Computed values

Crystal  Symmetry  System  Method  Remark  Result  lab value
HfSi  P63/mmc  (10-10) surface, 13.0 Å film  PBEsol  -  WF 4.55 eV  -
InSbSeTe2  Imm2  -  PBE  doubtful: it includes the strain energy of another functional's geometry  formation energy from the elements -0.12 eV atom⁻¹  -
Ti3CN2  I4/mmm  -  RPBE  doubtful: it includes the strain energy of another functional's geometry  formation energy from the elements -1.34 eV atom⁻¹  -
ordered Ga1.5Al0.5O3  Cm  Sn_Ga (site 3 of 3), 1/9 substitution  r2SCAN  -  computed width of the largest electronic gap close to E_F 2.428 eV; computed E_LUMO − E_HOMO 0.000 eV  Ga1.5Al0.5O3 (alloy, monoclinic beta, C2/m): band gap = 5.15 eV (film, XPS energy loss onset)
Al2Ta3Ti3C4  P3m1  -  LDA  doubtful: it includes the strain energy of another functional's geometry  formation energy from the elements -0.75 eV atom⁻¹  -
ordered In0.8Al0.2Sb  Cm  Si_In (site 1 of 4), 1/12 substitution  r2SCAN  -  unit-cell parameter a 15.11 Å; b-axis length 4.585 Å; lattice parameter c 11.18 Å; average distance from the dopant site to its 4 nearest neighbors 2.653 Å; relative change in volume per atom -0.464 %  -
ordered Mg0.5Zn0.5Te  P3m1  -  PW91  -  computed width of the largest electronic gap close to E_F 1.533 eV; computed E_LUMO − E_HOMO 1.533 eV  -
RuCoCuAl3  Amm2  (010) surface, 4.1 Å film  PBEsol  -  density of states within about 0.2 eV of the Fermi energy 0.832 states/eV per atom; spin polarization near the Fermi level -7.36 %  -
NbLiO3  C2/m  -  HSE06  -  computed width of the largest electronic gap close to E_F 5.106 eV; computed E_LUMO − E_HOMO 5.106 eV  NbLiO3 (R3c): optical gap = 3.7 eV (298 K)
TiRuSi  Pnma  (001) surface, 14.5 Å film  r2SCAN  -  density of states within about 0.2 eV of the Fermi energy 0.744 states/eV per atom  -
ordered Hf0.5Zr0.5N(110) surface  P4/mmm  thickness t = 9.0 Å  MACE-MPA-0 (machine-learned potential)  -  γ_surf 1.38 J m⁻²  -
MoC(110) surface  F-43m  thickness t = 9.9 Å  PBE  doubtful: it includes the strain energy of another functional's geometry  γ_surf 1.77 J m⁻²  -
Co  Fm-3m  neutral Co vacancy, 27-atom cell, from the pure elements  PBEsol  -  energy of formation 2.06 eV  Co (fcc, Fm-3m): vacancy formation energy = 1.25 eV (polycrystal, 833 to 1333 K, inferred from quenched-in internal friction, attribution to single vacancies uncertain, quenching)
InSb  P3m1  Vac_Sb×, calculated in a cell of 36 atoms  PBE  -  average outward displacement of the defect's nearest neighbors -0.059 Å; maximum host-atom displacement 0.675 Å  -
ZnPd3  P63/mmc  -  LDA  -  unit-cell parameter a 5.395 Å; lattice parameter c 4.388 Å; calculated density 11.55 g/cc; average nearest-neighbor distance 2.678 Å; mean separation ⟨d⟩ between zinc and its 12 closest neighbors 2.691 Å  -
ZrMoN2  P-6m2  (11-20) surface, 8.9 Å film  PBE  -  WF 3.65 eV  -
Sn3S2Se4  R3  two-dimensional (2D) nanosheet, layer number N = 1  LDA  doubtful  conduction band minimum below the vacuum level 5.56 eV  -
Zr2TiN3  P-3m1  -  r2SCAN+D3(BJ)+SOC  -  density of states within about 0.4 eV of the Fermi energy 0.336 states/eV per atom  -
Zr2N2S  P63/mmc  As_S, 1/6 substitution  LDA  -  computed width of the largest electronic gap close to E_F 0.353 eV; computed E_LUMO − E_HOMO 0.000 eV  Zr2N2S (P63/mmc): optical gap = 2.9 eV (film, nanostructure, 99 nm, ellipsometry)
GaAs  -  -  GFN1-xTB (tight binding)  -  Voigt–Reuss–Hill shear modulus 26.15 GPa; isotropic Young's modulus in the Voigt–Reuss–Hill (VRH) scheme 67.92 GPa; c11 82.70 GPa; c12 43.02 GPa; c44 31.45 GPa; Voigt-Reuss-Hill Poisson ratio ν_VRH 0.299  shear modulus = 46.6 GPa, Young's modulus = 119 GPa (single crystal), C11 = 118.8 GPa (single crystal, 298 K, adiabatic), C12 = 53.5 GPa (293 K), C44 = 59.4 GPa (zinc blende), Poisson's ratio = 0.24
Pb4HgPt(100) surface  I422  thickness t = 15.1 Å  PBE  -  average nearest-neighbor distance 2.953 Å; film thickness measured between the outermost atomic centers 13.23 Å; shortest nearest-neighbor distance 2.853 Å  -
Al3Co(11-20) surface  R-3m  thickness t = 7.0 Å  r2SCAN  -  magnetic moment 0.32 μ_B/atom  -
ordered NbAs0.5P0.5(010) surface  Imm2  thickness t = 6.8 Å  WC  -  density of states within about 0.2 eV of the Fermi energy 0.648 states/eV per atom  -
BiSbTe3  P2/m  -  PBE+D3  doubtful: it includes the strain energy of another functional's geometry  formation energy from the elements -0.19 eV atom⁻¹  -
NiSe  P4/nmm  two-dimensional (2D) nanosheet, 3L  PBE+D3(BJ)  -  average nearest-neighbor distance 2.354 Å; out-of-plane distance between the outermost atoms 13.36 Å; average layer-to-layer distance 5.163 Å  -
MoGeSi(110) surface  I4mm  thickness t = 4.6 Å  optB88-vdW  doubtful: it includes the strain energy of another functional's geometry  γ_surf 1.87 J m⁻²  -
pyrite-type SiAs2  Pa-3  -  PBEsol  -  unit-cell parameter a 6.031 Å  a = 6.023 Å (diffraction)
α-quartz SiO2  P3221  (0001) surface, 5.5 Å film  PBEsol  -  ionization energy 8.25 eV  SiO2 (amorphous): ionisation energy = 9.4 eV
Re2MoO9  Cmmm  -  r2SCAN  -  density of states within about 0.4 eV of the Fermi energy 0.289 states/eV per atom  -
ordered Ga0.5In0.5N  P3m1  In_i×, vs. pure elements, 36 atoms/cell  AM05  doubtful: it includes the strain energy of another functional's geometry  energy of formation 6.91 eV  -
NaLaOSe  R3m  -  PBE  -  unit-cell parameter a 4.007 Å; lattice parameter c 19.52 Å; calculated density 4.713 g/cc; average nearest-neighbor distance 2.627 Å; shortest nearest-neighbor distance 2.456 Å  -
kesterite SnNiCu2Se4  -  Al_Sn, 1/4 substitution  r2SCAN  -  substitutional energy -1.25 eV  -